First-principles data

Calculations on Hf₂V₅Ni₃ (#166) with r2SCAN yield a volume of 14.1 Å³/atom.
Calculations on CaBe(CO₃)₂ (#20) with G0W0 with the Bethe-Salpeter equation (from r2SCAN) (remark: estimated for the indirect exciton, with the direct one at 6.85 eV) yield a computed optical band gap (G0W0-BSE) of 6.71 eV.
Calculations on Sr₂Ni₂O₅ (#55) with a learned potential, on a structure that the potential relaxed and DFT didn't yield a volume of the MLFF-optimized structure without DFT optimization of 12.01 Å³/atom, a ΔE_f with both energy and relaxation from an ML potential instead of DFT of -1.966 eV per atom and a MLIP energy above competing phases (MLIP-relaxed structure, no DFT relaxation) of 98 meV atom⁻¹.
Calculations on Ba₂In₂SnN₄ (#12) with r2SCAN yield a formation enthalpy of -0.42 eV per atom.
Calculations on Ti₅Ge (#11) with r2SCAN yield a volume of 16.6 Å³/atom.
Calculations on PtTcO₄ (#109) with r2SCAN yield a formation enthalpy of -1.14 eV per atom.
Calculations on BaInNb₂N₅ (#33) with r2SCAN yield a computed min. direct gap of 2.59 eV.
Calculations on BaLaV2O6 (P4/nmm) with r2SCAN+U yield a magnetic moment per atom of 0.00 Bohr magnetons per atom.
Calculations on Sr₂YAlO₅ (#60) with r2SCAN yield a magnetic moment per atom of 0.00 Bohr magnetons per atom.
With HSE06, we obtain for LiSi₂N₃ (#36) a computed bandgap of 6.51 eV. When it is measured, the band gap is 6.4 eV (powder).
Calculations on MgNi₂H₃ (#64) with r2SCANh yield a computed bandgap of 0.00 eV.
Calculations on Ni₃C₂ (#164) with r2SCAN yield a computed bandgap of 0.00 eV.
Calculations on VB₂O₄ (#14) with r2SCAN+U yield a magnetic moment per atom of 0.00 Bohr magnetons per atom.
Calculations on Cu₅FeIn₆O₁₃ (#187) with r2SCAN+U yield a bulk elastic modulus of 149 GPa.
With r2SCAN+rVV10, we obtain for Sc₂MnAlBi (#11) a maximum atomic magnetic moment μ_max of 3.62 μ_B, a spontaneous magnetization of 0.00 T, an abs((N_↑ − N_↓)/(N_↑ + N_↓)) at E_F of 0.00 % and a ferromagnetic stabilization energy relative to the lowest competing magnetic order of -121 meV per magnetic atom.
Calculations on Sc₂AlN₃ (#31) with r2SCAN yield a formation enthalpy of -1.85 eV per atom.
Calculations on Ni₂CuSi₂ (#166) with r2SCAN yield a magnetic moment per atom of 0.00 Bohr magnetons per atom.
Calculations on FeInO3 (R3m) with LDA+U yield a turn angle per unit length of the magnetic spiral by the generalized Bloch theorem (GBT) of 359 ° per nm.
Calculations on orthorhombic gadolinium aluminate with r2SCAN yield an elastic shear modulus of 123 GPa and an elastic modulus (E) of 307 GPa. Experiment gives it a shear modulus of 120 GPa (perovskite, isotropic aggregate).
With r2SCAN, we obtain for CaTiRhAgBi₃ (#6) a magnetic moment per atom of 0.00 Bohr magnetons per atom.
Calculations on ScVSi4 (F222) with a learned potential, on a structure that the potential relaxed and DFT didn't yield a volume of the MLFF-optimized structure without DFT optimization of 14.32 Å³/atom, a ΔE_f with both energy and relaxation from an ML potential instead of DFT of -0.322 eV per atom and a MLIP energy above competing phases (MLIP-relaxed structure, no DFT relaxation) of 167 meV atom⁻¹.
Calculations on AuSb₄P₅ (#164) with r2SCAN+rVV10 yield a volume of 20.8 Å³/atom.
With r2SCAN, we obtain for TiTa₂W₂B₄C₃ (#187) a formation enthalpy of -0.62 eV per atom.
Calculations on RbTlFeCrVO5(PO4) (C2/m) with r2SCAN yield a maximum atomic magnetic moment μ_max of 3.85 μ_B, a spontaneous magnetization of 0.00 T and a ferromagnetic stabilization energy relative to the lowest competing magnetic order of -53 meV per magnetic atom.